DFT-r2SCAN run on Gd-Mn-Ni-Cu compound Gd2Mn2Ni6Cu9 (R-3m) finished: formation energy from the elements = -0.13 eV atom⁻¹
an independent-particle absorption spectrum (r2SCAN+rVV10, shifted to HSE06's gap) run on NbOF (P63mc) finished: calculated blueshift of the optical absorption onset from the electronic band gap = 0.00 eV, Δn at 589 nm = 2.203, index of refraction n for 589 nm light = 3.64
r2SCAN+rVV10 run on SrAl2O4 (C2) finished: static relative permittivity = 10.1
DFT-r2SCAN run on iron nickel boride Fe3Ni3B2 (P21), (10-1)-oriented surface finished: γ_surf = 2.46 J/m²
DFT-r2SCAN run on C14 Ta2Ni3Si finished: hyperbolic window width ΔE = 0.00 eV, chroma in the L*a*b* color space = 2, perceptual lightness L* = 78, CIELAB a* = 1, b* = 2, smallest eigenvalue of the plasma frequency tensor = 2.82 eV
DFT-r2SCAN run on magnesium beryllium nitride Mg2BeN2 (R-3m), temperature: 300, grain: 20 finished: r2SCAN BTE lattice thermal conductivity along c at 300 K = 34.14 W/(m·K)
G0W0 with the Wannier-Mott model (from r2SCAN) run on SnGeS2 (Pmn21) (remark: estimated for the indirect exciton, with the direct one at 1.69 eV, and with the binding by the Wannier-Mott model) finished: calculated G0W0+BSE optical gap = 1.30 eV
DFT-r2SCAN run on In-Ga-Pb compound InGaPb2 (P2/c) finished: net magnetic moment μ = 0.00 μB/atom
derived from Berry phases for the Born charges (r2SCAN+U) run on wolframite-type iron vanadate (P2/c) finished: largest principal Born effective charge of V = 7.67 e
r2SCANh, of the electrons alone, at long wavelengths run on beryllium zinc phosphide BeZnP4 (P41) finished: birefringence magnitude = 0.125, index of refraction (n) = 2.874
DD-r2SCANH with spin-orbit coupling run on In6Ga2SeS7 (Pm) finished: DD-r2SCANH minimum direct gap minus fundamental gap = 0.35 eV
r2SCAN+U run on Ca2CoTeO6 (P21/c) finished: Λ50 (r2SCAN+U phonon BTE, 300 K) = 24.8 nm, Γ_4ph/Γ_total of heat-carrying phonons at 300 K (r2SCAN+U, BTE) = 8.9 %
DFT-r2SCAN run on Hf-Zr-Cu-Au compound Hf2Zr2CuAu (Cmmm), (010)-oriented surface finished: γ_surf = 1.67 J/m²
DFT-r2SCAN run on Gd3PSe3 (Pm-3m) finished: modulus of elasticity in shear = 45 GPa, Young's modulus = 112 GPa
DD-RSH-CAM with spin-orbit coupling run on Zr3SeS5 (Pnma) finished: calculated DD-RSH-CAM minimum direct gap minus fundamental gap = 0.16 eV
r2SCAN+U run on platinum titanium oxide PtTi3O8 (P-421m) finished: average volume per atom = 11.6 Å^3/atom
the Boltzmann equation for a metal (on r2SCAN's electron-phonon coupling, with PBEsol's spin-orbit correction) run on LuZrPd6 (Fm-3m), spin-orbit: if heavy finished: ρph(300 K) from r2SCAN with any SOC correction = 5.28 μΩ cm, lowest principal value of ρe-ph at 300 K from r2SCAN with any correction for spin-orbit interaction = 5.28 μΩ cm, r2SCAN electrical resistivity anisotropy ratio (max/min, including any SOC correction) = 1.00, electron mean free path λ at 300 K (r2SCAN, with any SOC correction) = 48.9 nm, Drude scattering time τ at 300 K = 55.3 fs, ρ(300 K) for 8 nm × 8 nm wire (r2SCAN, SOC-corrected where applicable) = 14.9 μΩ cm
DFT-HSE06 run on KSnSb (P63mc) finished: calculated band gap Eg = 0.78 eV [measured: band gap 0.54 eV (powder, diffuse reflectance)]
r2SCAN+rVV10 run on MgHf4S8 (F-43m) finished: formation energy from the elements = -1.76 eV atom⁻¹
r2SCAN's bands fitted to HSE06's (with spin-orbit coupling) run on Rb2Na2Sn2Sb2BrCl (P-3m1) finished: input bandgap (HSE06+SOC) = 1.44 eV
DFT-r2SCAN run on Mn-Ta-Al compound Mn2TaAl (Fm-3m) finished: average volume per atom = 14.6 Å^3/atom
DFT-r2SCAN run on Cu2SiTe3 (Pnnm), (001)-oriented surface finished: γ_surf = 0.22 J/m²
DFT-r2SCAN run on barium zinc phosphide Ba2ZnP2 (Ibam) finished: mass density = 4.65 g/cm³, formation energy ΔEcp relative to the most competing phases = -53 meV/atom, atomization energy per atom = 3.57 eV atom⁻¹
DFT-r2SCAN run on scandium niobium carbide ScNb5C6 (P-3m1) finished: modulus of elasticity in shear = 204 GPa, Young's modulus = 494 GPa